chalcopyrite copper gallium selenide was studied in PBE, where its volume equals 23 Å³/atom. When CuGaSe2 (I-42d) is measured, the volume is 21.76 Å³/atom (293 K, diffraction).
monoclinic O7ScSi2Y in C2 (biaxially strained by +0.75% in the (001) plane) was studied in PBE, where its energy relative to the unstrained cell equals 0.824 meV/atom and its mean in-plane stress, positive in tension equals 1.605 GPa.
Within r²SCAN, AuCu3-type ThSn3 in Pm-3m (-1% biaxial strain in the (001) plane) is found to have a lowest optical phonon at the zone centre (negative if imaginary) of 70.02 cm⁻¹.
cubic ordered Sn0.25Si0.75C in P-43m (-1.6% axial strain in the [111] direction) was studied in GFN1-xTB (tight binding), where its theoretical band gap equals 2.0 eV.
Within rev-vdW-DF2, hexagonal ordered W0.5Mo0.5Te2 in P-6m2 (biaxially strained by -3% in the (0001) plane) is found to have a volume of 25 Å³/atom.
Within MACE-MPA-0 (machine-learned potential), trigonal ordered Al0.5In0.5CuO2 in P-3m1 is found to have a shear modulus (Hill average) of 42.74 GPa, a Young's modulus (Hill average) of 115.6 GPa, an elastic constant C11 of 172.8 GPa, an elastic constant C12 of 81.48 GPa, an elastic constant C13 of 87.90 GPa and an elastic constant C33 of 378.4 GPa.
tetragonal Fe2LaO6Y in P4/mmm was studied in PBE, where its density equals 6.469 g/cm³, its mean distance to the nearest neighbour equals 2.067 Å, its lattice constant a equals 5.412 Å, its lattice constant c equals 3.817 Å and its mean distance from the Fe site to its 6 nearest neighbours equals 1.912 Å.
HfCrC2 in P4/mmm was studied in WC (remark: not the ground state), where its density of states within about 0.2 eV of the Fermi level equals 0.540 states/eV per atom, its mean Fermi velocity equals 3.057 10⁵ m/s, its spin polarisation near the Fermi level equals 60.48 % and its largest spin moment on one atom equals 1.720 μB.
monoclinic ordered Ga1.5Al0.5NP in Cm was studied in PBEsol, where its volume equals 15 Å³/atom.
Within LDA (VWN), Ti2MnFe in P4/mmm (+1.5% biaxial strain in the (001) plane) is found to have a theoretical band gap of 0.0 eV.
rhombohedral PbSeTeZn in R3m was studied in PBEsol, where its energy of formation equals -0.3 eV/atom.
cubic ordered Ba0.5Sr0.5HfO3 in Fm-3m was studied in MACE-MPA-0 (machine-learned potential) (remark: without LO-TO splitting), where its top optical phonon equals 794 cm-1.
Within r²SCAN, H12CuPbN2O6 in P-1 is found to have a net moment of 0.0 μB/atom.
BaHfPCl in R3m was studied in PET-OMat-S (machine-learned potential), where its energy of formation equals -1.2 eV/atom.
Within HSE06@PBE, trigonal Al5InN6 in P3m1 ([1-100], [11-20] shear strain component = +5.4%) is found to have a theoretical smallest direct gap of 2.466 eV.
Within PET-OMAD-S (machine-learned potential), monoclinic ordered Cd0.25Mg0.75S0.875Se0.125 in Cm is found to have a bulk modulus of 55 GPa.